DFT results

| Formula | Space group | Case | Theory | Remark | Result | measured |
|---|---|---|---|---|---|---|
| TiTaNb₂Co₈ | R3m | under biaxial strain of -1.5% in the (0001) plane | DFT (PBEsol) | - | volume 11.8 Å³ per atom | - |
| SrTi2SnO6 | P4/mmm | - | MACE-MPA-0+D3(BJ) (machine-learned potential) | - | energy of formation -2.90 eV per atom | - |
| Hf₃S₂Se₃Te | P3m1 | under biaxial strain of +2.4% in the (0001) plane | rev-vdW-DF2 | - | volume 25.4 Å³ per atom | - |
| 1T-TaSe₂ | P3̄m1 | - | PBE+D3(BJ) | - | volume 21.0 Å³ per atom | TaSe2 (P63/mmc): volume 21.58 Å³/atom (diffraction) |
| rhombohedral LaGaO3 | R-3c | - | DFT (PBE) | - | energy of formation -2.68 eV per atom | - |
| Ir₂GaPb | P6̄m2 | - | DFT (r2SCAN) | - | mean Fermi velocity 4.404 10⁵ m/s | - |
| BaAg2SnSe4 | I222 | +1.5% uniaxial strain along [001] | DFT (PBEsol) | - | energy relative to the unstrained cell 0.542 meV/atom; uniaxial stress, positive in tension 0.430 GPa | - |
| BTaC₂ | R3m | - | DFT (PBE) | - | density 8.519 g/cm³; mean distance to the nearest neighbour 1.797 Å; lattice constant a 3.091 Å; lattice constant c 15.25 Å; mean distance from the Ta site to its 4 nearest neighbours 2.040 Å | - |
| MoPtSi | I4mm | - | LAK | doubtful: it includes the strain energy of another functional's geometry | energy of formation -0.13 eV per atom | - |
| Mg3CdZn2Se6 | P3m1 | - | DFT (r2SCAN) | - | hole mass (harmonic mean over directions) 0.513 m_e | - |
| MnNi₃Ge₂O₈ | Pmc2₁ | - | PBE+U | - | volume 11.4 Å³ per atom | - |
| ZrGe₃O₈ | C222 | (100)-plane biaxial strain: -3%, cell clamped out of plane | DFT (PBE) | - | hole mass (harmonic mean over directions) 2.509 m_e; energy relative to the unstrained cell 23.89 meV/atom; mean in-plane stress, positive in tension -11.17 GPa | - |
| IrPt₂NiAl₄ | Pmm2 | lattice parameters set to IrCo₂NiAl₄ values | DFT-LDA | - | density of states within about 0.2 eV of the Fermi level 0.336 states/eV per atom | - |
| SnGeSeTe | R3m | applied [0001]–[11̄00] shear of +3.38% | PET-OMat-S (machine-learned potential) | - | energy relative to the unstrained cell 2.200 meV/atom; shear stress 0.737 GPa | - |
| tausonite (SrTiO₃) | - | - | GW (G0W0 from PBE) | - | calculated band gap 3.32 eV | band gap 3.2 eV (cubic perovskite) |
| LuPb₂AsO₆ | P4/mmm | under 10 GPa | PET-MAD-S 1.6 (machine-learned potential) | - | volume 12.5 Å³ per atom | - |
| cubic perovskite YAlO₃ | - | under 2.5 GPa | DFT (PBEsol) | - | lattice constant a 3.669 Å; density 5.509 g/cm³; mean distance to the nearest neighbour 1.987 Å | YAlO3 (perovskite, Pnma) at ambient pressure: density 5.37 g/cm³ (single crystal) |
| Sn6SiO8 | P63mc | +1% uniaxial strain along [0001], other dimensions held | HSE06@PBE | - | calculated smallest direct gap 2.601 eV | - |
| Ti₄CrMoN₆ | C2/m | - | DFT (PBEsol) | - | net moment 0.18 μB per atom | - |
| MnCoAl₂ | P4/mmm | - | DFT (PBEsol) | - | energy of formation -0.40 eV per atom | - |
| AgCu₃OS | R3m | - | MACE-MPA-0 (machine-learned potential) | doubtful: it relaxed to a cell whose proportions differ from the given one's by over 8% | volume 17.7 Å³ per atom | - |
| RbKAu₂ | Fm3̄m | under 2 GPa | DFT (PBEsol) | - | volume 28.4 Å³ per atom | - |
| MgFBr | P6₃/mmc | - | DFT (PBEsol) | - | hole mass (harmonic mean over directions) 1.558 m_e | - |
| TlO₄I | F4̄3m | - | DFT (r2SCAN) | - | energy of formation -0.08 eV per atom | - |